{"formula": "Co5Pd2", "sg": "C2/m, #12", "xc": "DFT-PBEsol", "unit-cell edge length a [angstrom]": 8.095, "unit-cell parameter b [angstrom]": 3.604, "unit cell dimension c [angstrom]": 5.735, "density [g/cm3]": 10.20, "mean nearest-neighbour distance [angstrom]": 2.513, "∠(a, c) of the conventional cell [deg]": 98.80}
{"formula": "GaAl2As3", "sg": "P3m1, #156", "case": "(0001) biaxial strain, ε = +1.2%", "xc": "TPSSh", "calculated band gap Eg [eV]": 1.74}
{"formula": "Zr6FeGa5", "sg": "Immm, #71", "xc": "DFT-PBEsol", "remark": "without LO-TO splitting", "top zone-centre optical mode [cm^-1]": 236}
{"formula": "FePd5", "sg": "R32, #155", "xc": "DFT-r2SCAN", "density [g/cm3]": 11.10, "mean nearest-neighbour distance [angstrom]": 2.739, "unit-cell edge length a [angstrom]": 4.754, "unit cell dimension c [angstrom]": 13.48, "average distance from the Fe site to its 12 nearest neighbors [angstrom]": 2.745}
{"formula": "SnHgSe2", "sg": "I-42d, #122", "xc": "DFT (LDA)", "reciprocal of the direction-averaged inverse hole effective mass [m0]": 0.848}
{"formula": "Zn4Hg3Se3Te4", "sg": "R3m, #160", "case": "(0001) biaxial strain, ε = -1%", "xc": "DFT-PBEsol", "V/N [Å³ per atom]": 27.9}
{"formula": "CaYFe2O5", "sg": "P4/mmm", "case": "on the lattice of BaYFe2O5", "xc": "DFT-PBEsol", "DOS near EF (about ±0.2 eV) [states/eV per atom]": 0.397, "near-EF spin polarization [%]": -35.69, "maximum spin magnetic moment on a single atom [μB]": 2.907}
{"formula": "Al4SiGeS10", "sg": "P1", "xc": "DFT-r2SCAN", "V/N [Å³ per atom]": 24.1}
{"formula": "Ta3TiV2Pt2", "sg": "I4mm", "xc": "DFT-r2SCAN", "formation energy [eV/atom]": -0.42}
{"formula": "PdNi2B", "sg": "Cmcm, #63", "xc": "DFT-PBEsol", "calculated band gap Eg [eV]": 0.00}
{"formula": "VRhCoPt", "sg": "Pmmm", "xc": "MACE-MPA-0 (machine-learned potential)", "shear modulus (VRH average) [GPa]": 147.7, "Hill-averaged Young's modulus [GPa]": 369.9, "νH": 0.252, "longitudinal sound speed in the polycrystalline material [km/s]": 5.944, "isotropic aggregate VS [km/s]": 3.421, "θD^el [K]": 476.0}
{"formula": "Pb2Zn2S3Te", "sg": "Amm2, #38", "xc": "DFT-r2SCAN", "CBM effective mass [m0]": 0.44}
{"formula": "C4H8N2S3", "sg": "P21, #4", "case": "external pressure of 3 GPa", "xc": "DD-r2SCANH", "calculated band gap Eg [eV]": 3.05}
{"formula": "BaPb2P2O8", "sg": "R3m, #160", "xc": "SevenNet-l3i5+D3(BJ) (machine-learned potential)", "wavenumber of the lowest-lying optical phonon at the Brillouin zone centre (negative if imaginary) [cm^-1]": -80.58}
{"formula": "LaMnPtGe2", "sg": "I-4m2", "case": "-3% biaxial strain in the (001) plane, other dimensions held", "xc": "PBEsol+DMFT", "calculated band gap Eg [eV]": 0.00}
{"formula": "ordered Ga2Sb1.5As3.5", "sg": "R3, #146", "xc": "MACE-MPA-0 (machine-learned potential)", "formation energy [eV/atom]": -0.05}
{"formula": "As4Se2S3", "sg": "C2/c", "case": "-3.6% uniaxial strain along [100]", "xc": "PET-MAD-S 1.6+D3(BJ) (machine-learned potential)", "V/N [Å³ per atom]": 25.1}
{"formula": "RuO2", "sg": "P42/mnm, #136", "case": "(110) biaxial strain, ε = +0.5%", "xc": "DFT-r2SCAN", "strain perpendicular to the (110) plane [%]": -0.244}
{"formula": "KReBr6", "sg": "R-3, #148", "case": "-3% equibiaxial strain in (0001), other strain components zero", "xc": "DFT-PBEsol", "magnetic moment [μB per atom]": 0.25}
{"formula": "NbCo2Sb", "sg": "Fm-3m, #225", "xc": "SCAN", "DOS near EF (about ±0.2 eV) [states/eV per atom]": 0.465, "mean Fermi speed [10⁵ m/s]": 3.051, "near-EF spin polarization [%]": 76.06, "maximum spin magnetic moment on a single atom [μB]": 1.523}
{"formula": "Rh2CoPtAl4", "sg": "R-3m, #166", "xc": "DFT-HSE06", "formation energy [eV/atom]": -1.13}
{"formula": "ZrTiO4", "sg": "Pmmm", "xc": "DFT-r2SCAN", "reciprocal of the direction-averaged inverse hole effective mass [m0]": 2.207}
{"formula": "Pt3Ni", "sg": "P4/mmm, #123", "case": "uniaxially strained by +1.6% along [001]", "xc": "DFT-r2SCAN", "V/N [Å³ per atom]": 14.3}
{"formula": "TaSn2S3Te2Se", "sg": "Cm, #8", "xc": "rev-vdW-DF2", "unit-cell edge length a [angstrom]": 14.11, "unit-cell parameter b [angstrom]": 3.677, "unit cell dimension c [angstrom]": 9.392, "density [g/cm3]": 5.957, "mean nearest-neighbour distance [angstrom]": 2.625, "∠(a, c) of the conventional cell [deg]": 103.9}
{"formula": "Mg2Ni", "sg": "Fm-3m, #225", "xc": "DFT-PBEsol", "DOS near EF (about ±0.2 eV) [states/eV per atom]": 0.388, "mean Fermi speed [10⁵ m/s]": 7.682}
{"formula": "MgHg2WN4", "sg": "I-42m, #121", "xc": "DFT-r2SCAN", "reciprocal of the direction-averaged inverse hole effective mass [m0]": 3.076}
{"formula": "LuSeO3F", "sg": "P-1", "measured": "a = 6.45, b = 6.846, c = 4.281 Å (295 K, powder X-ray diffraction, on the paper's own axes)", "xc": "DFT-PBEsol", "density [g/cm3]": 5.793, "mean nearest-neighbour distance [angstrom]": 1.856, "unit-cell edge length a [angstrom]": 4.271, "unit-cell parameter b [angstrom]": 6.413, "unit cell dimension c [angstrom]": 6.818, "average distance from the Lu site to its 7 nearest neighbors [angstrom]": 2.239}
{"formula": "CrAu3", "sg": "Pm-3m, #221", "case": "↑↑↓ spin order", "xc": "DFT-HSE06", "magnetic moment [μB per atom]": 0.38}
{"formula": "ordered In0.5Ga0.5Te", "sg": "I4/mcm, #140", "xc": "DFT-PBEsol", "unit-cell edge length a [angstrom]": 8.237, "unit cell dimension c [angstrom]": 6.694, "density [g/cm3]": 6.430, "mean nearest-neighbour distance [angstrom]": 2.831}
{"formula": "MgSnH6", "sg": "P312, #149", "xc": "PBE0", "calculated band gap Eg [eV]": 2.35}
{"formula": "B1 YN", "case": "uniaxially strained by +2% along [001]", "xc": "DFT (LDA)", "elastic strain energy [meV atom⁻¹]": 5.529, "uniaxial tensile stress (negative in compression) [GPa]": 6.108}
{"formula": "CuAg", "sg": "Pmma", "xc": "DFT-r2SCAN", "formation energy [eV/atom]": 0.12}